Simulation summary

r²SCAN gives AlInTe<sub>2</sub> (C2/m, monoclinic) a ρ of 4.252 g/cm³, an average nearest-neighbor distance ⟨d<sub>NN</sub>⟩ of 2.765 Å, a unit cell dimension a of 11.87 Å, a b-axis length of 6.556 Å, a length of lattice vector c of 7.975 Å and a cell angle beta (conventional cell) of 92.34 deg.
r²SCAN gives GaInPdRu (Pmmm, orthorhombic) a ρ of 10.55 g/cm³, an average nearest-neighbor distance ⟨d<sub>NN</sub>⟩ of 2.692 Å, a unit cell dimension a of 3.187 Å, a b-axis length of 4.340 Å, a length of lattice vector c of 4.461 Å and a mean distance between the indium site and the 14 closest atoms of 2.897 Å.
PBEsol predicts that Sn3Si7 (R3m) has a ρ of 3.823 g/cm³, an average nearest-neighbor distance ⟨d<sub>NN</sub>⟩ of 2.414 Å, a unit cell dimension a of 4.077 Å, a length of lattice vector c of 50.03 Å and a mean distance between the tin site and the 4 closest atoms of 2.589 Å.
rVV10 gives Pt<sub>2</sub>Se<sub>2</sub>ClF<sub>3</sub> (P1, triclinic) a ρ of 7.096 g/cm³, an average nearest-neighbor distance ⟨d<sub>NN</sub>⟩ of 2.085 Å, a unit cell dimension a of 3.752 Å, a b-axis length of 6.418 Å and a length of lattice vector c of 6.548 Å.
r²SCAN gives ZnSe (P6<sub>3</sub>mc, hexagonal) a ρ of 5.271 g/cm³, an average nearest-neighbor distance ⟨d<sub>NN</sub>⟩ of 2.453 Å, a unit cell dimension a of 4.005 Å, a length of lattice vector c of 32.74 Å and a mean distance between the selenium site and the 4 closest atoms of 2.453 Å. Measurements on ZnSe (zincblende, F-43m) find a density of 5.262 g/cm³.
r²SCAN predicts that K2PdSe2 (Immm) has a ρ of 4.197 g/cm³, an average nearest-neighbor distance ⟨d<sub>NN</sub>⟩ of 2.845 Å, a unit cell dimension a of 3.770 Å, a b-axis length of 7.428 Å, a length of lattice vector c of 9.680 Å and a mean distance between the potassium site and the 17 closest atoms of 3.772 Å.
r²SCAN predicts that ZnAuZr (P6<sub>3</sub>/mmc, hexagonal) has a ρ of 11.16 g/cm³, an average nearest-neighbor distance ⟨d<sub>NN</sub>⟩ of 2.729 Å, a unit cell dimension a of 4.561 Å, a length of lattice vector c of 5.841 Å and a mean distance between the zinc site and the 10 closest atoms of 2.880 Å.
r²SCAN gives AlNiIrNb (F-43m, cubic) a ρ of 10.75 g/cm³, an average nearest-neighbor distance ⟨d<sub>NN</sub>⟩ of 2.650 Å, a unit cell dimension a of 6.119 Å and a mean distance between the nickel site and the 8 closest atoms of 2.650 Å.
r²SCAN predicts that Ga<sub>3</sub>AlP<sub>2</sub>Bi<sub>2</sub> (P3m1, trigonal) has a ρ of 5.783 g/cm³, an average nearest-neighbor distance ⟨d<sub>NN</sub>⟩ of 2.469 Å, a unit cell dimension a of 4.148 Å, a length of lattice vector c of 13.80 Å and a mean distance between the bismuth site and the 4 closest atoms of 2.668 Å.
r²SCAN gives Be2SnZn2Te5 (Imm2) a ρ of 5.320 g/cm³, an average nearest-neighbor distance ⟨d<sub>NN</sub>⟩ of 2.564 Å, a unit cell dimension a of 4.191 Å, a b-axis length of 23.45 Å, a length of lattice vector c of 5.750 Å and a mean distance between the beryllium site and the 4 closest atoms of 2.465 Å.
HSE06 gives Al<sub>2</sub>Ga<sub>2</sub>InP<sub>5</sub> (I-4m2, tetragonal) a ρ of 3.586 g/cm³, an average nearest-neighbor distance ⟨d<sub>NN</sub>⟩ of 2.391 Å, a unit cell dimension a of 3.926 Å, a length of lattice vector c of 27.83 Å and a mean distance between the phosphorus site and the 4 closest atoms of 2.407 Å.
r²SCAN predicts that M-type TaLuO<sub>4</sub> has a ρ of 9.821 g/cm³, an average nearest-neighbor distance ⟨d<sub>NN</sub>⟩ of 1.953 Å, a unit cell dimension a of 6.918 Å, a b-axis length of 10.83 Å, a length of lattice vector c of 5.025 Å and a cell angle beta (conventional cell) of 131.0 deg. In the lab, TaLuO4 (phase not stated) shows a density of 9.75 g/cm³.
PBEsol predicts that MgSmZn (P-62m) has a ρ of 5.584 g/cm³, an average nearest-neighbor distance ⟨d<sub>NN</sub>⟩ of 2.958 Å, a unit cell dimension a of 7.474 Å, a length of lattice vector c of 4.426 Å and a mean distance between the samarium site and the 15 closest atoms of 3.469 Å.
r²SCAN gives In<sub>2</sub>Sc<sub>4</sub>N (I4/mmm, tetragonal) a ρ of 4.867 g/cm³, an average nearest-neighbor distance ⟨d<sub>NN</sub>⟩ of 2.479 Å, a unit cell dimension a of 4.391 Å, a length of lattice vector c of 14.99 Å and a mean distance between the nitrogen site and the 6 closest atoms of 2.247 Å.
r²SCAN+rVV10 gives BaO (P6<sub>3</sub>mc, hexagonal) a ρ of 5.325 g/cm³, an average nearest-neighbor distance ⟨d<sub>NN</sub>⟩ of 2.561 Å, a unit cell dimension a of 4.452 Å, a length of lattice vector c of 11.14 Å and a mean distance between the barium site and the 4 closest atoms of 2.593 Å. In experiments on BaO (Fm-3m), the density is 5.992 g/cm³.
r²SCAN predicts that BaMg2P2O8 (P-3) has a ρ of 3.150 g/cm³, an average nearest-neighbor distance ⟨d<sub>NN</sub>⟩ of 1.680 Å, a unit cell dimension a of 5.335 Å, a length of lattice vector c of 8.039 Å and a mean distance between the barium site and the 6 closest atoms of 2.778 Å.
r²SCAN gives B32 AlLi ((110)-plane biaxial strain: +0.75%) a ρ of 1.744 g/cm³, an average nearest-neighbor distance ⟨d<sub>NN</sub>⟩ of 2.748 Å, a shortest Al–neighbor distance in the first coordination shell of 2.749 Å, a d<sub>max</sub> from Al to its first coordination shell of 2.768 Å and an ε<sub>⊥</sub> (normal to the (110) plane) of -0.217 %. Experimentally, unstrained AlLi (δ, cubic, Fd-3m) has a density of 1.725 g/cm³.
PBEsol predicts that RuDyAsO (P4/nmm, tetragonal) has a ρ of 9.236 g/cm³, an average nearest-neighbor distance ⟨d<sub>NN</sub>⟩ of 2.328 Å, a unit cell dimension a of 3.990 Å, a length of lattice vector c of 8.005 Å and a mean distance between the dysprosium site and the 4 closest atoms of 2.248 Å. When it is measured, a = 4.017, c = 8.033 Å (295 K, diffraction).
r²SCAN gives WTi<sub>5</sub>C<sub>3</sub> (P3m1, trigonal) a ρ of 6.536 g/cm³, an average nearest-neighbor distance ⟨d<sub>NN</sub>⟩ of 2.112 Å, a unit cell dimension a of 3.033 Å, a length of lattice vector c of 14.65 Å and a mean distance between the titanium site and the 3 closest atoms of 2.111 Å.
r²SCAN gives Ba2AgP (R-3m) a ρ of 4.443 g/cm³, an average nearest-neighbor distance ⟨d<sub>NN</sub>⟩ of 3.294 Å, a unit cell dimension a of 4.711 Å, a length of lattice vector c of 24.13 Å and a mean distance between the phosphorus site and the 6 closest atoms of 3.196 Å.
HSE06 gives VNa<sub>3</sub>S<sub>2</sub>Se<sub>2</sub> (Fmm2, orthorhombic) a ρ of 3.002 g/cm³, an average nearest-neighbor distance ⟨d<sub>NN</sub>⟩ of 2.452 Å, a unit cell dimension a of 9.512 Å, a b-axis length of 10.83 Å, a length of lattice vector c of 7.346 Å and a mean distance between the vanadium site and the 4 closest atoms of 2.210 Å.
r²SCAN+rVV10 predicts that CaMgTl2I6 (Pm) has a ρ of 5.276 g/cm³, an average nearest-neighbor distance ⟨d<sub>NN</sub>⟩ of 3.056 Å, a unit cell dimension a of 9.047 Å, a b-axis length of 4.453 Å, a length of lattice vector c of 9.717 Å and a cell angle beta (conventional cell) of 96.99 deg.
r²SCAN predicts that ZnAuSr (Imma, orthorhombic) has a ρ of 8.678 g/cm³, an average nearest-neighbor distance ⟨d<sub>NN</sub>⟩ of 2.970 Å, a unit cell dimension a of 5.499 Å, a b-axis length of 6.042 Å, a length of lattice vector c of 8.063 Å and a mean distance between the gold site and the 12 closest atoms of 3.122 Å.
r²SCAN gives CaSbNO<sub>2</sub> (Ima2, orthorhombic) a ρ of 5.560 g/cm³, an average nearest-neighbor distance ⟨d<sub>NN</sub>⟩ of 2.105 Å, a unit cell dimension a of 8.088 Å, a b-axis length of 5.539 Å, a length of lattice vector c of 5.542 Å and a mean distance between the calcium site and the 8 closest atoms of 2.631 Å.
r²SCAN predicts that Al<sub>3</sub>PdHf<sub>2</sub> (R-3m, rhombohedral) has a ρ of 8.915 g/cm³, an average nearest-neighbor distance ⟨d<sub>NN</sub>⟩ of 2.733 Å, a unit cell dimension a of 5.291 Å, a length of lattice vector c of 12.54 Å and a mean distance between the palladium site and the 6 closest atoms of 2.589 Å.
r²SCAN gives PtV<sub>2</sub> (Fmmm, orthorhombic) a ρ of 11.78 g/cm³, an average nearest-neighbor distance ⟨d<sub>NN</sub>⟩ of 2.657 Å, a unit cell dimension a of 3.653 Å, a b-axis length of 3.859 Å, a length of lattice vector c of 11.88 Å and a mean distance between the platinum site and the 12 closest atoms of 2.701 Å.
r²SCAN predicts that MgY2O4 (Cmcm) has a ρ of 4.790 g/cm³, an average nearest-neighbor distance ⟨d<sub>NN</sub>⟩ of 2.197 Å, a unit cell dimension a of 3.207 Å, a b-axis length of 10.73 Å, a length of lattice vector c of 10.73 Å and a mean distance between the magnesium site and the 2 closest atoms of 2.072 Å.
PBEsol predicts that Rb3ZnF6 (P-1) has a ρ of 4.000 g/cm³, an average nearest-neighbor distance ⟨d<sub>NN</sub>⟩ of 2.192 Å, a unit cell dimension a of 6.201 Å, a b-axis length of 6.247 Å, a length of lattice vector c of 6.410 Å and a mean distance between the rubidium site and the 6 closest atoms of 2.810 Å.
PBEsol predicts that InAg<sub>2</sub>Hf (P2/m, monoclinic) has a ρ of 10.98 g/cm³, an average nearest-neighbor distance ⟨d<sub>NN</sub>⟩ of 2.781 Å, a unit cell dimension a of 2.915 Å, a b-axis length of 4.683 Å, a length of lattice vector c of 5.651 Å and a cell angle beta (conventional cell) of 94.22 deg.
PBEsol predicts that Sc3Au2Zn (P4/mmm) has a ρ of 8.860 g/cm³, an average nearest-neighbor distance ⟨d<sub>NN</sub>⟩ of 2.880 Å, a unit cell dimension a of 3.350 Å, a length of lattice vector c of 9.926 Å and a mean distance between the gold site and the 8 closest atoms of 2.901 Å.
r²SCAN predicts that V2Ni5Pd (I4/mmm) has a ρ of 8.944 g/cm³, an average nearest-neighbor distance ⟨d<sub>NN</sub>⟩ of 2.539 Å, a unit cell dimension a of 5.108 Å, a length of lattice vector c of 7.141 Å, an average nearest-neighbor distance around Pd (CN = 12) of 2.544 Å and an average nearest-neighbor distance around Ni (CN = 12) of 2.544 Å.
HSE06+D3 predicts that H2As2ZrO6 (P-3m1) has a ρ of 3.668 g/cm³, an average nearest-neighbor distance ⟨d<sub>NN</sub>⟩ of 1.643 Å, a unit cell dimension a of 5.672 Å, a length of lattice vector c of 5.510 Å and an average nearest-neighbor distance around As (CN = 4) of 1.628 Å.